DFT results

AuAgPd4 in P2/c; r²SCAN; V/N 15.8 Å3/atom
RuAc2O6H in P2_1/c; r²SCAN; V/N 14.2 Å3/atom
NpGdRa2O6 in Fm-3m; r²SCAN; V/N 17.3 Å3/atom
La6Ag5Al in Cmmm; r²SCAN; V/N 27.8 Å3/atom
SnPt6Ni in P4/mmm; r²SCAN; V/N 15.4 Å3/atom
CdRaOTe in P6_3mc; r2SCAN+rVV10; V/N 29.3 Å3/atom
Bi2SnSr in P4/mmm; r2SCAN+rVV10; V/N 30.6 Å3/atom
BiSn4Mg8 in Pm-3m; r²SCAN; V/N 26.0 Å3/atom
MgY2N in P6_3/mmc; r²SCAN; V/N 22.1 Å3/atom
CuPtRhSc in Pmmm; r²SCAN; V/N 14.7 Å3/atom
IrLaCaO6 in P-31c; r²SCAN; V/N 14.6 Å3/atom
Mn2Ca3O7 in Cmcm; r2SCAN+U; V/N 11.1 Å3/atom [measured: volume 11.21 Å³/atom (diffraction)]
Gd2I5 in P2_1/m; r2SCAN+rVV10; V/N 37.5 Å3/atom
Ga2PdMn in P4/mmm; r²SCAN; V/N 14.3 Å3/atom
CuY3N in Cmcm; r²SCAN; V/N 20.8 Å3/atom
BaCeAuTeSe2 in Cmcm; r2SCAN+rVV10; V/N 30.4 Å3/atom
In2CaI2Br2 in C2/m; r2SCAN+rVV10; V/N 37.1 Å3/atom
RhTl2LiBr6 in P-3m1; r2SCAN+rVV10; V/N 27.8 Å3/atom
BiAt in C2/m; r2SCAN+rVV10; V/N 42.2 Å3/atom
SiH4Te in Amm2; r2SCAN+rVV10; V/N 18.3 Å3/atom
CuBiTl2Cl6 in I4mm; r2SCAN+rVV10; V/N 27.0 Å3/atom
Mn3P2O8 in P2_1/c; r2SCAN+U; V/N 12.3 Å3/atom [measured: volume 12.00 Å³/atom (diffraction)]
Pd2AgGe4 in R-3m; r²SCAN; V/N 18.3 Å3/atom
Sn4Cu2Y3 in C2/m; r²SCAN; V/N 23.7 Å3/atom
Tl2RbCs3Br6 in C2/m; r2SCAN+rVV10; V/N 41.8 Å3/atom
GaSc6P2S3 in C2/m; r²SCAN; V/N 18.7 Å3/atom
Na3Pm3HfS8 in R-3m; r2SCAN+rVV10; V/N 24.4 Å3/atom
Sc2PdZn3 in Fmmm; r²SCAN; V/N 17.0 Å3/atom
RuAg2KBr8 in P-1; r2SCAN+rVV10; V/N 28.0 Å3/atom
InLi5Se4 in Pmmn; r²SCAN; V/N 22.2 Å3/atom
InAg2Sr2 in C2/m; r²SCAN; V/N 29.6 Å3/atom
C9H10CuN6O in P-1; r2SCAN+rVV10; V/N 9.5 Å3/atom